DFT results

We ran DD-r2SCANH with spin-orbit coupling on Hg1 O1 (space group P3$_{2}$21) and found that its calculated band gap is 2.93 eV. In experiments on Hg1 O1 (Pnma), the band gap is 2.19 eV (photoconductivity).
We ran DD-RSH-CAM with spin-orbit coupling on Mo1 Se4 W1 (space group P$\bar{6}$m2) and found that its calculated band gap is 1.17 eV. Experiment gives Mo0.5W0.5Se2 (monolayer, P63/mmc) an optical gap of 1.57 eV (monolayer, 300 K, photoluminescence).
We ran DD-r2SCANH with spin-orbit coupling on Cs3 Hf2 K1 O6 (space group P2$_{1}$/m) and found that its calculated band gap is 6.87 eV.
We ran HSE06 hybrid DFT on In1 N11 P6 (space group Cm) and found that its calculated band gap is 3.89 eV.
We ran r2SCAN meta-GGA on Re3 Ti1 W6 (space group R$\bar{3}$m) and found that its calculated band gap is 0.00 eV.
When Al1 Ge1 N1 Na2 O3 (space group Pmn2$_{1}$) is calculated with HSE06 hybrid DFT, the calculated band gap is 2.74 eV.
We ran HSE06 hybrid DFT on Al2 Ba1 Ga2 Se7 (space group Pmn2$_{1}$) and found that its calculated band gap is 2.88 eV.
We ran r2SCAN meta-GGA on Cd1 Ge3 Te4 (space group R3m) and found that its calculated band gap is 0.00 eV.
We ran HSE06 hybrid DFT on Al1 O6 Te1 Y1 (space group P$\bar{3}$1c) and found that its calculated band gap is 5.64 eV.
We ran HSE06 hybrid DFT on Ga2 Ge1 O5 (space group P2/m) and found that its calculated band gap is 4.05 eV.
When C1 F2 Gd2 (space group P$\bar{3}$m1) is calculated with HSE06 hybrid DFT, the calculated band gap is 1.85 eV.
We ran HSE06+D3 on Ag1 Be1 Cu1 Sn1 Te4 (space group I$\bar{4}$) and found that its calculated band gap is 0.85 eV.
We ran HSE06 with spin-orbit coupling on O4 Pb3 Tl2 (space group C2/c) and found that its calculated band gap is 2.10 eV.
When Cd3Te2S (space group P31m) is calculated with HSE06 hybrid DFT, the calculated band gap is 1.20 eV.
We ran r2SCAN+rVV10 on Al5 C9 Zr6 (space group P6$_{3}$/mmc) and found that its calculated band gap is 0.00 eV.
We ran r2SCAN meta-GGA on Cu1 Zr1 (space group P4/nmm) and found that its calculated band gap is 0.00 eV.